1. tungsten ditelluride (WTe2) in #160, -1.5% equibiaxial strain in (0001): r²SCAN+rVV10 calculated Eg 1.07 eV; vs experiment: WTe2 (6-layer polytype, Pmn21): band gap 0.03 eV (film, doped, 2 layers, 10 K, ARPES)
2. alpha-silver aluminate, +2.4% biaxial strain parallel to (10-10), zero out-of-plane strain: DFT-PBEsol (remark: without LO-TO splitting) top zone-centre optical mode 641 cm^-1; vs experiment: unstrained AgAlO2 (3-layer polytype, R-3m): highest zone-centre phonon 711 cm⁻¹ (powder, Raman)
3. SnAuLa in #186, +1% equibiaxial strain in (0001): vdW-DF total energy per atom referenced to zero strain 2.069 meV atom⁻¹, ⟨σ∥⟩ (tension positive) 1.161 GPa
4. Ga8P4As3Sb in #156: DFT-HSE06 calculated Eg 0.43 eV